Computed values

At the MN15-L level, V (Im3̄m, cubic) shows a calculated band gap of 0.00 eV. Experimentally, it has a band gap of 0 eV (a metal, no gap).

At the WC level, IrPO₄ (I4₁md, tetragonal) shows a hole effective mass (harmonic mean over directions) of 1.872 m₀.

According to LDA, PNO₂Cl₆ (C2/m, monoclinic) has a formation energy of -0.58 eV per atom.

According to PET-OMat-S (machine-learned potential), LaNi2Si (R-3m) has a formation energy of -0.66 eV per atom.

At the HSE06+D3(BJ) level, HfSn₂Te₆ (P3̄m1, trigonal) (+2% biaxial strain in the (0001) plane, other dimensions held) shows a density of states within about 0.2 eV of the Fermi energy of 0.127 states/eV per atom, an E(ε) − E(0) of 7.565 meV per atom and a mean in-plane normal stress in the tension-positive convention of 2.057 GPa.

According to GGA-PBEsol, HfNi₂Si₂ (I4/mmm, tetragonal) has a density of states within about 0.2 eV of the Fermi energy of 0.528 states/eV per atom, a polarization-averaged intraband plasma energy of 5.385 eV, an ab-plane unscreened plasma frequency of 4.690 eV, a c-axis unscreened plasma energy of 6.556 eV, a direction-averaged ρλ of 9.669 10⁻¹⁶ Ω m² and an in-plane ρ_0 × λ (⊥ c) of 11.80 10⁻¹⁶ Ω m².

According to GGA-PBEsol, CdGaAsO (R3m, rhombohedral) has a calculated band gap of 0.00 eV.

According to HSE, TiVW (I4mm, tetragonal) has a density of states within about 0.2 eV of the Fermi energy of 1.076 states/eV per atom and a mean Fermi speed of 3.884 10⁵ m/s.